First-principles data

ZrSnSSe3 in P3m1, at 2 GPa by PET-MAD-S 1.6+D3(BJ) (machine-learned potential) → frequency of the lowest Γ-point optical mode (negative values denote imaginary frequencies) 31.37 cm^-1
Cs2LiTlCl6 in Fm-3m by DD-RSH-CAM → theoretical band gap 4.42 eV
Ca3MgN in Pm-3m by PET-MAD-S 1.6 (machine-learned potential) → compression modulus 40 GPa
BaCuBi in P-6m2 by PET-OMAD-S (machine-learned potential) → compression modulus 40 GPa
K5AuO2Te in P4/mmm by DFT (PBEsol) → compression modulus 25 GPa
MgLaIr2Ge2 in P-3m1 by SevenNet-l3i5 (machine-learned potential) → Voigt–Reuss–Hill shear modulus 40.08 GPa, aggregate Young's modulus Y (VRH) 106.5 GPa, elastic stiffness constant C11 179.8 GPa, elastic stiffness constant C12 85.50 GPa, elastic stiffness constant C13 68.84 GPa, elastic stiffness constant C33 138.7 GPa
Mg2In2S3Te2 in P-3m1 by MACE-MPA-0+D3(BJ) (machine-learned potential) → cell volume per atom 25.8 Å^3/atom
BaMgGa3 in F222 by HSEsol → cell volume per atom 23.0 Å^3/atom
V2Rh3 in Immm, at 8 GPa by r2SCAN meta-GGA → density of states N(E) averaged over approximately EF ± 0.2 eV 0.940 states/eV per atom
Pt2SeS in Fmmm by r2SCAN meta-GGA → average bond length from Se to its 4 closest atoms 2.410 Å
Al3As2Sb in P63mc by DFT (PBEsol) → compression modulus 64 GPa
Ga3BP4 in Pmm2 by PET-OMAD-S (machine-learned potential) (remark: without LO-TO splitting) → highest optical phonon frequency at Γ 649 cm^-1
Sc4As3S in Cmmm by HISS → density of states N(E) averaged over approximately EF ± 0.2 eV 0.197 states/eV per atom, Voigt–Reuss–Hill shear modulus 70.17 GPa, aggregate Young's modulus Y (VRH) 170.3 GPa, Poisson's ratio (Voigt–Reuss–Hill average) 0.214, vL (polycrystal) 6.464 km s⁻¹, transverse acoustic velocity vT in polycrystalline form 3.900 km s⁻¹
Ba3LaY3O9 in R3 by DFT (PBEsol) → elastic stiffness constant C44 32.41 GPa, highest zone-center phonon frequency of the computed cell 634.5 cm^-1, Poisson's ratio (Voigt–Reuss–Hill average) 0.331, vL (polycrystal) 5.340 km s⁻¹, transverse acoustic velocity vT in polycrystalline form 2.684 km s⁻¹, θD from the mean sound velocity 346.2 K
hcp Ag in P63/mmc by DFT (PBEsol) → cell volume per atom 16.7 Å^3/atom; vs measured: volume = 17.81 Å³/atom (diffraction)
BaPtInSn2 in Imm2, biaxially strained by +1.6% in the (001) plane by r2SCAN meta-GGA → a-axis lattice constant 4.886 Å, lattice constant b 5.034 Å, length of lattice vector c 11.20 Å, calculated density 8.253 g/cm³, average nearest-neighbour interatomic distance 2.864 Å, smallest first-neighbour distance of indium 2.735 Å
AuAlI4 in I-4 by N12 → cell volume per atom 43.0 Å^3/atom
RhPdCuAl in F-43m, +3% biaxial strain in the (111) plane, other dimensions held by HSE06 hybrid DFT → density of states N(E) averaged over approximately EF ± 0.2 eV 0.164 states/eV per atom, average Fermi velocity 9.919 10⁵ m/s, strain energy Es 29.21 meV/atom, half-trace of the in-plane stress tensor (compression negative) 10.92 GPa
Ca3Pd6SnPb2 in Immm by MACE-MPA-0 (machine-learned potential) → transverse acoustic velocity vT in polycrystalline form 1.440 km s⁻¹, θD from the mean sound velocity 177.1 K
Sr2SiGeO6 in Fm-3m by DFT-LDA → refractive index difference ne − no 0.000
Ta2Ti3CN4 in P-6m2 by PET-OMat-S (machine-learned potential) → Voigt–Reuss–Hill shear modulus 169.0 GPa, aggregate Young's modulus Y (VRH) 419.9 GPa, elastic stiffness constant C11 510.5 GPa, elastic stiffness constant C12 133.7 GPa, elastic stiffness constant C13 121.6 GPa, elastic stiffness constant C33 689.5 GPa
CrAu3 in Pm-3m, at the lattice parameters of CrIr3 by r2SCAN meta-GGA → average nearest-neighbour interatomic distance 2.691 Å, ⟨d⟩ from the Au site to its 12 NNs 2.691 Å
Zr2Rh2AsP in P-4m2 by HLE16 (remark: doubtful) → electron band mass 0.42 m_e
Ta4Cr3 in P6/mmm, +1.2% [0001] uniaxial strain by HISS+SOC → theoretical band gap 0.00 eV
Sr2Ir3Cu in R-3m by vdW-DF-cx → formation enthalpy -0.23 eV/atom
trigonal BaSi2, biaxially strained by -0.75% in the (0001) plane by rMS-RPBEl → density of states N(E) averaged over approximately EF ± 0.2 eV 0.268 states/eV per atom, average Fermi velocity 5.636 10⁵ m/s, strain energy Es 1.328 meV/atom, half-trace of the in-plane stress tensor (compression negative) -1.078 GPa
In5Ni in P4/mmm by DFT (PBEsol) → density of states N(E) averaged over approximately EF ± 0.2 eV 0.542 states/eV per atom
Ba2MgCd3Ge4 in C222, +1% biaxial strain in the (001) plane by DFT (PBEsol) → frequency of the lowest Γ-point optical mode (negative values denote imaginary frequencies) 31.04 cm^-1
NbV2Au3 in P4/mmm by OFR2 (remark: doubtful: it includes the strain energy of another functional's geometry) → formation enthalpy 0.00 eV/atom
Sr3MgAg2 in P4/mmm by HSE06 hybrid DFT → cell volume per atom 33.1 Å^3/atom
MoSi2-type Zr2Pd in I4/mmm by r2SCAN meta-GGA → density of states N(E) averaged over approximately EF ± 0.2 eV 0.644 states/eV per atom, average Fermi velocity 4.474 10⁵ m/s, unscreened plasma energy averaged over polarisation directions 4.565 eV, ħω_p,ab 4.690 eV, Drude ħω_p (c-axis component) 4.305 eV, ρ × λ (directional average) 12.87 10⁻¹⁶ Ω m²
elpasolite Rb2NaAlF6 in Fm-3m by DFT (PBEsol) (remark: doubtful) → direction-averaged hole mass mh (harmonic mean) 4.243 m_e